Sn2NiPdAg4 (P-4m2) by TPSS (remark: doubtful) => DOS(EF) 0.425 states/eV per atom
gamma′-Co3Ta, at 5 gigapascals by RPBE => DOS(EF) 0.781 states/eV per atom, avg. Fermi velocity vF 2.979 10⁵ m/s
TaN (tantalum nitride) (P63/mmc) by PW91 => DOS(EF) 0.285 states/eV per atom, avg. Fermi velocity vF 4.508 10⁵ m/s
GaInNAs (P3m1), +3.6% uniaxial strain parallel to [1-100] by GGA-PBE => DOS(EF) 0.342 states/eV per atom
MoN (molybdenum mononitride) (P63/mmc), +1% (0001) biaxial strain by GGA-PBEsol => DOS(EF) 0.387 states/eV per atom, total energy per atom referenced to zero strain 4.336 meV atom⁻¹, average in-plane stress (σxx + σyy)/2 (tensile > 0) 7.292 GPa
B1 tantalum carbide by GGA-PBE => DOS(EF) 0.321 states/eV per atom, avg. Fermi velocity vF 9.660 10⁵ m/s
NiCoPt2Si4 (Pm), cell parameters taken from Pt2PdNiSi4 by GGA-PBE => DOS(EF) 0.321 states/eV per atom
Fe4Se3Te (Pmm2) by SCAN => DOS(EF) 0.618 states/eV per atom, spin polarization around the Fermi energy -28.43 %, largest on-site spin moment 2.498 μ_B
PtIrMn6 (P-6m2) by DFT-LDA => DOS(EF) 0.722 states/eV per atom
WMnSb2 (P-3m1), at 3 gigapascals by LAK (remark: doubtful: the k-mesh, or the interpolation on it, may be too coarse) => DOS(EF) 0.947 states/eV per atom, avg. Fermi velocity vF 2.931 10⁵ m/s, spin polarization around the Fermi energy -27.42 %
PtNi (P-6m2), cell parameters taken from NiAg by GGA-PBE => DOS(EF) 1.936 states/eV per atom, spin polarization around the Fermi energy -78.26 %, largest on-site spin moment 0.824 μ_B; vs lab value: unstrained Ni0.5Pt0.5 (alloy, Fm-3m): ordered moment 0.28 μB (for Ni, magnetic diffuse neutron scattering)
L12 SnPt3 (Pm-3m) by GGA-PBE => DOS(EF) 0.319 states/eV per atom, avg. Fermi velocity vF 2.866 10⁵ m/s
NbTaN2 (P-6m2), at 3 gigapascals by GGA-PBE => DOS(EF) 0.189 states/eV per atom, avg. Fermi velocity vF 4.448 10⁵ m/s
GaAuSb (P4/nmm) by GGA-PBEsol => DOS(EF) 0.525 states/eV per atom
SnReS2Se2 (P3m1) by DFT-LDA => DOS(EF) 0.514 states/eV per atom
Mg2SbI (P-6m2), at 0.5 gigapascals by PBEsol+SOC => DOS(EF) 0.097 states/eV per atom
Zn2Sc2CP2 (P-6m2), -2.4% (0001) biaxial strain by GGA-PBE => DOS(EF) 0.188 states/eV per atom, total energy per atom referenced to zero strain 14.94 meV atom⁻¹, average in-plane stress (σxx + σyy)/2 (tensile > 0) -6.041 GPa
WC-type VN (P-6m2), at 9 GPa by DFT-LDA => DOS(EF) 0.144 states/eV per atom
FeHfSe (F-43m), +1.2% uniaxial strain parallel to [111] by GGA-PBE => DOS(EF) 0.155 states/eV per atom, avg. Fermi velocity vF 2.130 10⁵ m/s, total energy per atom referenced to zero strain 1.209 meV atom⁻¹, σ_uniaxial (tensile > 0) 1.833 GPa
NbTiBa2Se6 (P-3m1), cell parameters taken from Ba2TiNbS6 by GGA-PBEsol (remark: doubtful) => DOS(EF) 0.177 states/eV per atom
NaCl-type cupric oxide, at 8 gigapascals by GGA-PBE => DOS(EF) 0.723 states/eV per atom, avg. Fermi velocity vF 4.689 10⁵ m/s
RuPbO3 (Pm-3m) by GGA-PBEsol => DOS(EF) 0.585 states/eV per atom, spin polarization around the Fermi energy -3.37 %, shear modulus (VRH average) 68.46 GPa, Hill Young's modulus EH 183.6 GPa, C11 301.3 GPa, C12 138.1 GPa
MnP-type NiSi (Pnma) by GGA-PBE => DOS(EF) 0.262 states/eV per atom
Ga4EuCsH4 (P2/m) by GGA-PBEsol => DOS(EF) 0.397 states/eV per atom, spin polarization around the Fermi energy 59.86 %, largest on-site spin moment 6.472 μ_B
Ag4Cd3Sc (Im-3m) by vdW-DF-C09 => DOS(EF) 0.509 states/eV per atom
GaInCu2Co2 (P-6m2) by WC => DOS(EF) 0.581 states/eV per atom, spin polarization around the Fermi energy -23.52 %, largest on-site spin moment 1.098 μ_B
PtPdGe2 (Pmc21) by AM05 => DOS(EF) 0.289 states/eV per atom
NbTaSb2 (Imm2) by DFT-LDA => DOS(EF) 0.117 states/eV per atom
WC2 (P6222) by GGA-PBE => DOS(EF) 0.323 states/eV per atom
VS2 (vanadium disulfide) (P-3m1), cell parameters taken from HfS2 by PBE+D3(BJ) => DOS(EF) 0.707 states/eV per atom, avg. Fermi velocity vF 1.307 10⁵ m/s, spin polarization around the Fermi energy 84.91 %, largest on-site spin moment 1.219 μ_B
CaCdO2 (P4/mmm) by GGA-PBEsol => DOS(EF) 0.102 states/eV per atom
K4Cs (C2/m), cell parameters taken from CsRb4 by RPBE (remark: doubtful) => DOS(EF) 0.773 states/eV per atom